DFT results

indium copper oxide (InCu7O4) (C2/m), biaxial ε_∥ = +1.5%, (001) plane
functional: PBEsol
computed band gap E_g: 0.35 eV

Al5InN6 (P4/mmm)
functional: PBEsol
computed band gap E_g: 2.21 eV

palladium platinum cobalt oxide (PdPtCo2O4) (C2/m), biaxial ε_∥ = +1%, (010) plane
functional: vdW-DF-cx
computed band gap E_g: 0.00 eV

AsCl3, nanosheet
functional: LDA
computed band gap E_g: 2.92 eV

LaSb2 (Cmce), -2.4% biaxial strain in the (001) plane
functional: PBE
computed band gap E_g: 0.00 eV
expt.: unstrained LaSb2 (Cmce): band gap = 0 eV (a metal, no gap)

diamond cubic Si, at a pressure of 1.5 GPa
functional: GW (G0W0 from PBE)
computed band gap E_g: 1.01 eV
expt.: Si (Fd-3m) at ambient pressure: band gap = 1.17 eV (0 K)

moissanite-6H (SiC)
functional: HSE06@PBE
computed band gap E_g: 2.97 eV
expt.: band gap = 3.0 eV (6H, 300 K)

lead zinc telluride (PbZnTe2) (P3m1)
functional: HSE06@PBE
computed band gap E_g: 1.08 eV

gallium aluminum antimonide (GaAl2Sb3) (Imm2)
functional: HSE06@PBE
computed band gap E_g: 1.34 eV

ordered AlAs0.875Sb0.125 (Pm), (001)-plane biaxial strain: +2%, cell clamped out of plane
functional: vdW-DF-C09
computed band gap E_g: 1.21 eV

Ga5BP6 (Cm)
functional: PBEsol
computed band gap E_g: 1.06 eV

ordered W0.5Mo0.5S0.5Te1.5 (P3m1), biaxial ε_∥ = -1%, (0001) plane
functional: LDA
computed band gap E_g: 0.36 eV

Li2VNbO6 (Fm-3m)
functional: HSE06
computed band gap E_g: 1.75 eV

HfNiGe2 (Pmn21), +1.2% uniaxial strain along [001]
functional: PBE
computed band gap E_g: 0.00 eV

strontium hafnium lead oxide (Sr2HfPbO6) (P4/mmm)
functional: HSE06@PBE
computed band gap E_g: 2.08 eV

GeTeSe4 (Cmmm), at a pressure of 1.5 GPa
functional: HSE06
computed band gap E_g: 0.00 eV

MoSSe, nanosheet
functional: PBE0@PBE
computed band gap E_g: 2.94 eV

orthorhombic GeS (Pnma)
functional: LDA
computed band gap E_g: 0.98 eV
expt.: band gap = 1.77 eV (B16)

ordered Sn0.25Ge0.75O2 (C2)
functional: PBE0@PBE
computed band gap E_g: 5.35 eV

Sn2GeS6, nanosheet
functional: LDA
computed band gap E_g: 1.19 eV

Pb3S2Se (P-3m1)
functional: HSE06
computed band gap E_g: 0.73 eV

ordered W0.5Mo0.5SSe (P-6m2)
functional: r²SCAN+rVV10
computed band gap E_g: 0.61 eV
expt.: W0.5Mo0.5SSe (alloy, P63/mmc): optical gap = 1.74 eV (nanostructure, UV-Vis absorbance)

MgAl2CGe (P3m1)
functional: SCAN
computed band gap E_g: 0.00 eV

Sr3Ga2O5Cl2 (I4/mmm)
functional: r²SCAN+D3(BJ)
computed band gap E_g: 2.40 eV